DFT results

DFT-PBEsol predicts that Zr2MoC2N (P-3m1) has a volume of 11.5 Å³/atom.
SevenNet-l3i5 (machine-learned potential) gives hexagonal VB₂ a volume of 7.9 Å³/atom. As measured, VB2 (P6/mmm) has a volume of 7.82 Å³/atom (diffraction).
SG4 predicts that CuNiZrSi₂ (I4̄m2, #119) has a volume of 13.7 Å³/atom.
DFT-PBEsol predicts that In₄PN₃ (Cm, #8) has a volume of 17.7 Å³/atom.
TM predicts that ZrRu2Ge (Fm-3m) has a volume of 15.1 Å³/atom.
DFT-PBEsol predicts that YAlO3 (R-3c) (-1.2% biaxial strain in the (0001) plane) has a volume of 9.9 Å³/atom. In experiments on unstrained YAlO3 (P63/mmc), the volume is 12.34 Å³/atom (diffraction).
HSEsol gives Pt₂In₃ (C2/m, #12) a volume of 19.5 Å³/atom.
PET-OMat-S (machine-learned potential) predicts that Al₆PAs₅ (P4̄m2, #115) (P = 4 GPa) has a volume of 21.9 Å³/atom.
SG4 gives Al₃CuLu₂ (P3m1, #156) a volume of 18.9 Å³/atom.
MACE-MPA-0 (machine-learned potential) predicts that AlPOTe3 (P1) has a volume of 29.7 Å³/atom.
GAM predicts that Zn₃Mg₃S₂Te₃Se (Cm, #8) ([010] axis strained uniaxially by -1%) has a volume of 27.9 Å³/atom.
SCAN gives Mg4PdAl (I422) a volume of 19.3 Å³/atom.
MACE-MPA-0+D3(BJ) (machine-learned potential) gives BSe (R3̄m, #166) (biaxially strained by +2% in the (0001) plane) a volume of 17.9 Å³/atom.
DFT-r2SCAN predicts that Zn (Fm3̄m, #225) has a volume of 14.3 Å³/atom. As measured, Zn (P63/mmc) has a volume of 15.21 Å³/atom (diffraction).
DFT (LDA) gives RuZnAs (P6̄2m, #189) a volume of 14.4 Å³/atom.
optB88-vdW predicts that PdCa₅ (P6̄2m, #189) has a volume of 32.1 Å³/atom.
TM gives rutile WO₂ (P4₂/mnm, #136) a volume of 11.2 Å³/atom. In experiments on WO2 (P21/c), the volume is 11.09 Å³/atom (diffraction).
DFT-r2SCAN predicts that Co4NiAu (P4/mmm) has a volume of 12.0 Å³/atom.
DFT-PBEsol predicts that Al₂CS (I4̄2d, #122) has a volume of 15.2 Å³/atom.
DFT-r2SCAN gives trirutile Bi₂MgO₆ a volume of 12.7 Å³/atom.
DFT (LDA) gives SrCa2Bi2 (P-3m1) a volume of 35.5 Å³/atom.
GFN1-xTB (tight binding) predicts that wurtzite BN ([11̄00] axis strained uniaxially by +1.2%) has a volume of 6.0 Å³/atom. When unstrained BN (F-43m) is measured, the volume is 5.91 Å³/atom (diffraction).
rVV10 predicts that ordered AuTlI₁.₅Br₂.₅ (P1, #1) has a volume of 35.5 Å³/atom.
DFT (LDA) predicts that Pt₂SrAs₂ (I4/mmm, #139) has a volume of 19.8 Å³/atom.